Computed values

We ran HSE06 on LiAlGeS4 [I-4] and found that its calculated band gap Eg is 3.83 eV. We ran HSE06 on trigonal CsGd(SO4)2 [P-3] and found that its calculated band gap Eg is 7.39 eV. When triclinic C20H19F [P-1] is calculated with HSE06, the calculated band gap Eg is 3.87 eV. We ran r2SCAN+rVV10 on monoclinic BiAsN [Cm] and found that its calculated band gap Eg is 0.40 eV. When Bi2Se2S [R-3m] is calculated with HSE06, the calculated band gap Eg is 0.81 eV. When orthorhombic intermetallic Sc2MgZr5 [Amm2] is calculated with r2SCAN, the calculated band gap Eg is 0.00 eV. We ran r2SCAN on monoclinic intermetallic La3Ru2Ga3 [C2/m] and found that its calculated band gap Eg is 0.00 eV. As measured, CaFeOSe (Pnma) has a band gap of 1.83 eV (orthorhombic layered, corner-shared FeSe2O2 tetrahedra, single crystal, 300 K, single-crystal optical absorption). We ran HSE06 on CaFeOSe [Pnma] and found that its calculated band gap Eg is 3.05 eV. We ran HSE06 on rhombohedral La8GeTe4S3 [R-3m] and found that its calculated band gap Eg is 0.00 eV. Experiment gives MgSc2Se4 (Fd-3m) a band gap of 2.3 eV (powder, optical absorption). When tetragonal magnesium scandium selenide (MgSc2Se4) [I-42d] is calculated with HSE06, the calculated band gap Eg is 1.91 eV. We ran r2SCAN on Ca3Cd3PdO8 [R-3m] and found that its calculated band gap Eg is 1.87 eV. We ran HSE06 on Cu2PdSe4 [Imma] and found that its calculated band gap Eg is 0.00 eV. We ran HSE06 on trigonal MgNbTeO6 [P-31c] and found that its calculated band gap Eg is 0.55 eV. We ran HSE06 on trigonal barium cerium nickel arsenide (BaCeNi2As2) [P-3m1] and found that its calculated band gap Eg is 0.00 eV. We ran HSE06 on Ba3U2NpO9 [C2/m] and found that its calculated band gap Eg is 2.16 eV. When monoclinic zirconium rhodium phosphide (ZrRhP) [P2_1/m] is calculated with r2SCAN, the calculated band gap Eg is 0.00 eV. When triclinic SrCaCr(PO4)2 [P-1] is calculated with HSE06, the calculated band gap Eg is 4.95 eV. We ran HSE06 on Tl3La2DySe6 [C2/m] (remark: 4f levels left out) and found that its calculated band gap Eg is 1.89 eV. We ran HSE06 on triclinic V2ICl5 [P1] and found that its calculated band gap Eg is 2.42 eV. We ran r2SCAN+rVV10 on rhombohedral lanthanum gallium selenide (La2Ga2Se) [R-3m] and found that its calculated band gap Eg is 0.00 eV. We ran HSE06 on ScCoH3 [Cmcm] and found that its calculated band gap Eg is 0.49 eV. When monoclinic Tb3NTe3 [P2_1/c] is calculated with HSE06 (remark: 4f levels left out), the calculated band gap Eg is 1.72 eV. We ran GW (G0W0@HSE06) on cubic cesium tin iodide (Cs2SnI6) [Fm-3m] and found that its calculated band gap Eg is 1.77 eV. We ran r2SCAN on triclinic Ca4ZrTi3Si4O20 [P-1] and found that its calculated band gap Eg is 3.45 eV.